{"compound": "Fe5Pt2PdNi2", "space_group": "P4/mmm", "method": "MS-B86bl", "N(E) within ~0.2 eV of EF [states/eV per atom]": 0.621, "spin polarization near EF [%]": -48.52, "largest single-site spin moment (m_max) [Bohr magnetons]": 3.001}
{"compound": "Ti8W", "space_group": "I4/mmm", "method": "hybrid DFT (HSE06)", "average volume per atom [A^3/atom]": 17.1}
{"compound": "Ag4CuCl5", "space_group": "R3m", "system": "+0.8% isotropic strain within the (0001) plane", "method": "PET-MAD-S 1.6 (machine-learned potential)", "average volume per atom [A^3/atom]": 24.8}
{"compound": "Sr2In3GaO8", "space_group": "R-3m", "method": "DFT (r2SCAN)", "average volume per atom [A^3/atom]": 14.4}
{"compound": "GeSi5N8", "space_group": "I-4", "method": "GW (G0W0 from r2SCAN)", "calculated lowest direct bandgap [eV]": 5.649}
{"compound": "Mg4Pb", "space_group": "P-3m1", "method": "r2SCAN-L", "average volume per atom [A^3/atom]": 24.0}
{"compound": "Sc2S3", "space_group": "Fddd", "system": "-1.2% biaxial strain in the (001) plane", "method": "SevenNet-l3i5 (machine-learned potential)", "average volume per atom [A^3/atom]": 21.1}
{"compound": "Ti4Pd4AgAu3", "space_group": "Imm2", "method": "DFT-PBEsol", "E_form [eV atom⁻¹]": -0.56}
{"compound": "SrLa4Mg", "space_group": "P4/mmm", "method": "DFT (r2SCAN)", "E_form [eV atom⁻¹]": 0.01}
{"compound": "Co7Ga", "space_group": "I4/mmm", "method": "DFT-PBEsol", "compression modulus [GPa]": 231}
{"compound": "barium zirconium selenide", "space_group": "I4/mcm", "method": "PET-MAD-S 1.6 (machine-learned potential)", "average volume per atom [A^3/atom]": 28.5}
{"compound": "Sr3Zn2P4", "space_group": "C2/m", "method": "PET-MAD-S 1.6 (machine-learned potential)", "compression modulus [GPa]": 55}
{"compound": "W3Pd2", "space_group": "I4/mmm", "system": "+3% isotropic strain within the (110) plane", "method": "hybrid DFT (HSE06)", "average volume per atom [A^3/atom]": 15.3}
{"compound": "Ba6Bi3N2", "space_group": "I4/mmm", "system": "+2% uniaxial strain parallel to [110]", "method": "vdW-DF2", "N(E) within ~0.4 eV of EF [states/eV per atom]": 1.241}
{"compound": "Ta4VFe5", "space_group": "P4/mmm", "method": "DFT-PBEsol", "remark": "without LO-TO splitting", "highest phonon wavenumber at q = 0 (without LO–TO splitting) [cm-1]": 274}
{"compound": "TaRu2In", "space_group": "Fm-3m", "system": "+4.5% shear strain between [110] and [001]", "method": "DFT-PBEsol", "calculated energy gap [eV]": 0.00}
{"compound": "InGa2", "space_group": "I4/mmm", "method": "WC", "N(E) within ~0.2 eV of EF [states/eV per atom]": 0.378, "⟨vF⟩ [10⁵ m/s]": 11.62}
{"compound": "KTlO", "space_group": "C2/m", "method": "GW (G0W0 from HSE06)", "calculated lowest direct bandgap [eV]": 3.059}
{"compound": "ScPb2TaO6", "space_group": "P21/c", "method": "MACE-MPA-0+D3(BJ) (machine-learned potential)", "G_VRH [GPa]": 65.26, "VRH-averaged elastic modulus E [GPa]": 172.6, "ΔE relative to Fm-3m [meV atom⁻¹]": -17.66, "ν (Hill average)": 0.322, "polycrystalline longitudinal sound velocity [km s⁻¹]": 5.244, "polycrystalline transverse sound velocity [km s⁻¹]": 2.686}
{"compound": "In3Al3As2Sb4", "space_group": "P3m1", "method": "DFT-PBEsol", "average volume per atom [A^3/atom]": 29.8}
{"compound": "NiO2F", "space_group": "C2221", "method": "optB86b-vdW", "remark": "doubtful: it includes the strain energy of another functional's geometry", "E_form [eV atom⁻¹]": -0.89}
{"compound": "Sc3RuGa2Zn3", "space_group": "P-62m", "method": "SOGGA", "N(E) within ~0.2 eV of EF [states/eV per atom]": 0.880}
{"compound": "PbCd2SeTe2", "space_group": "P3m1", "system": "at 2 gigapascals", "method": "PET-OMAD-S (machine-learned potential)", "average volume per atom [A^3/atom]": 33.7}
{"compound": "double perovskite BYNO", "system": "+2.4% isotropic strain within the (001) plane", "method": "PET-OMAD-S (machine-learned potential)", "remark": "without LO-TO splitting", "highest phonon wavenumber at q = 0 (without LO–TO splitting) [cm-1]": 764, "measured": "unstrained Ba2YNbO6 (Fm-3m): highest zone-centre phonon 806 cm⁻¹ (powder, Raman)"}